LiNbO3-type TiMnO3, biaxial ε_∥ = -0.8%, (0001) plane / DFT-r2SCAN / lattice constant a: 5.134 Å / lattice constant c: 13.91 Å / density: 4.730 g/cm³ / mean distance to the nearest neighbour: 1.911 Å / shortest distance from Mn to its first shell of neighbours: 2.081 Å / longest distance from Mn to its first shell of neighbours: 2.233 Å; vs experimental value: unstrained TiMnO3 (II, R3c): a = 5.205, c = 13.699 Å (298 K); unstrained TiMnO3 (LiNbO3 structure (TiMnO3-II), R3c): density 4.68 g/cm³
C6H8N10O10 (P-1), biaxial ε_∥ = -0.5%, (001) plane / HSE06+D3 / lattice constant a: 6.675 Å / lattice constant b: 6.724 Å / lattice constant c: 8.202 Å / density: 1.845 g/cm³ / mean distance to the nearest neighbour: 1.203 Å / shortest distance from H to its first shell of neighbours: 1.021 Å; vs experimental value: C6H8N10O10 (P-1): a = 6.713, b = 6.77, c = 8.138 Å (173 K, X-ray diffraction, on the paper's own axes)
Zr4NiPt3Ge4 (Pm) / DFT-r2SCAN / lattice constant a: 6.667 Å / lattice constant b: 3.956 Å / lattice constant c: 7.622 Å / density: 10.73 g/cm³ / mean distance to the nearest neighbour: 2.585 Å / β of the conventional cell: 90.27 °
ReVS4 (R3m) / rev-vdW-DF2 / lattice constant a: 3.187 Å / lattice constant c: 34.06 Å / density: 6.076 g/cm³ / mean distance to the nearest neighbour: 2.373 Å
BaSrTi2Sn4O12 (I4mm) / DFT-PBEsol / lattice constant a: 5.630 Å / lattice constant c: 16.41 Å / density: 6.307 g/cm³ / mean distance to the nearest neighbour: 2.088 Å / shortest distance from Ba to its first shell of neighbours: 2.693 Å / longest distance from Ba to its first shell of neighbours: 2.963 Å
HfZr2Se3Te3 (P3m1) / r²SCAN+rVV10 / lattice constant a: 3.860 Å / lattice constant c: 19.63 Å / density: 6.430 g/cm³ / mean distance to the nearest neighbour: 2.779 Å
copper(I) dicyanamide (Pnma) / DFT-r2SCAN / lattice constant a: 15.32 Å / lattice constant b: 3.483 Å / lattice constant c: 6.106 Å / density: 2.642 g/cm³ / mean distance to the nearest neighbour: 1.296 Å / shortest distance from Cu to its first shell of neighbours: 1.805 Å
LaOsAl4 (Pmma), +2.4% biaxial strain in the (010) plane / DFT-r2SCAN / lattice constant a: 8.002 Å / lattice constant b: 4.123 Å / lattice constant c: 7.269 Å / density: 6.052 g/cm³ / mean distance to the nearest neighbour: 2.645 Å / shortest distance from Os to its first shell of neighbours: 2.418 Å
Ti7Fe4Co2 (C2/m) / DFT-PBEsol / lattice constant a: 8.459 Å / lattice constant b: 4.797 Å / lattice constant c: 8.860 Å / density: 6.600 g/cm³ / mean distance to the nearest neighbour: 2.464 Å / β of the conventional cell: 108.8 °
TiRh2Al5 (Cm) / DFT-r2SCAN / lattice constant a: 18.34 Å / lattice constant b: 2.951 Å / lattice constant c: 4.386 Å / density: 5.444 g/cm³ / mean distance to the nearest neighbour: 2.551 Å / β of the conventional cell: 92.72 °
Co3Ni (P-6m2), under 8 GPa pressure / DFT-PBEsol / lattice constant a: 2.427 Å / lattice constant c: 7.865 Å / density: 9.748 g/cm³ / mean distance to the nearest neighbour: 2.409 Å / shortest distance from Ni to another atom: 2.424 Å
L12-ordered Fe3Pt, biaxial ε_∥ = -0.5%, (111) plane / DFT-r2SCAN / lattice constant a: 3.745 Å / density: 11.46 g/cm³ / mean distance to the nearest neighbour: 2.633 Å / shortest distance from Fe to its first shell of neighbours: 2.633 Å / longest distance from Fe to its first shell of neighbours: 2.663 Å / strain normal to the (111) plane: 1.204 %; vs experimental value: unstrained Fe3Pt (Pm-3m): a = 3.727 Å